PbCl4 (I-42m), at 1.5 GPa; HSE06+D3 (remark: without LO-TO splitting); ω_max(Γ): 347 cm⁻¹
Cd5Cu (P4/mmm); r²SCAN (remark: without LO-TO splitting); ω_max(Γ): 150 cm⁻¹
Al4N3Sb (Pmm2); HSE06 (remark: without LO-TO splitting); ω_max(Γ): 693 cm⁻¹
NbNi2In (Fm-3m); PET-OMat-S (machine-learned potential) (remark: without LO-TO splitting); ω_max(Γ): 190 cm⁻¹
SrCa2O3 (P-3m1); GGA-PBEsol (remark: without LO-TO splitting); ω_max(Γ): 492 cm⁻¹
Cu2HgPbS2Se2 (Fmm2); PET-OMAD-S (machine-learned potential) (remark: without LO-TO splitting); ω_max(Γ): 285 cm⁻¹
ZnAlGaSe2STe (P1); r²SCAN (remark: without LO-TO splitting); ω_max(Γ): 402 cm⁻¹
NiCo2Sn2 (P-6m2); r²SCAN (remark: not the ground state; without LO-TO splitting); ω_max(Γ): 273 cm⁻¹
Na2ZnGeCl6 (R3); GGA-PBEsol (remark: without LO-TO splitting); ω_max(Γ): 338 cm⁻¹
ZrVS3Se (P3m1), on the lattice of ZrSnS3Se; r2SCAN+rVV10 (remark: without LO-TO splitting); ω_max(Γ): 332 cm⁻¹
Y6WO12 (R-3), -3% biaxial strain in the (11-20) plane; r²SCAN (remark: without LO-TO splitting); ω_max(Γ): 837 cm⁻¹
CdCN2 (R-3m); GGA-PBEsol (remark: without LO-TO splitting); ω_max(Γ): 2017 cm⁻¹
Ti2AlN (P63/mmc), +0.5% biaxial strain in the (0001) plane; CHGNet 0.3.0 (machine-learned potential) (remark: without LO-TO splitting); ω_max(Γ): 465 cm⁻¹
HfPdCu (I4mm); GGA-PBEsol (remark: without LO-TO splitting); ω_max(Γ): 197 cm⁻¹
Mn2FeAl3 (P4/mmm), +2.25% shear strain between [001] and [110]; SevenNet-0 (machine-learned potential) (remark: without LO-TO splitting); ω_max(Γ): 305 cm⁻¹
chalcopyrite CdSnP2 (I-42d), +1.5% shear strain between [110] and [001]; HSE06 (remark: without LO-TO splitting); ω_max(Γ): 353 cm⁻¹
CuBC4N4 (P-43m), -3% uniaxial strain along [001]; HSEsol (remark: without LO-TO splitting); ω_max(Γ): 2380 cm⁻¹
BaPt3O6 (Cmmm); GGA-PBEsol (remark: without LO-TO splitting); ω_max(Γ): 669 cm⁻¹
MgCd3S2Se2 (R3m); PET-OMat-S (machine-learned potential) (remark: without LO-TO splitting); ω_max(Γ): 305 cm⁻¹
SiGe (Cm), at 3 GPa; LDA (remark: without LO-TO splitting); ω_max(Γ): 504 cm⁻¹ [expt.: Si0.5Ge0.5 (diamond-type random alloy, Fd-3m): highest zone-centre phonon = 490 cm⁻¹ (film, 300 K, Raman scattering)]
LaAuAs (P63/mmc), on the lattice of LaPdAs; SevenNet-l3i5 (machine-learned potential) (remark: without LO-TO splitting); ω_max(Γ): 171 cm⁻¹
Ag2ZnSiO4 (Pc), -0.5% uniaxial strain along [001]; HSE06 (remark: without LO-TO splitting); ω_max(Γ): 932 cm⁻¹
Ir2PtNiAl2 (P4mm), on the lattice of Co2PtNiAl2; r²SCAN (remark: without LO-TO splitting); ω_max(Γ): 453 cm⁻¹
PS (C2/c), at 4 GPa; PET-MAD-S 1.6+D3(BJ) (machine-learned potential) (remark: without LO-TO splitting); ω_max(Γ): 469 cm⁻¹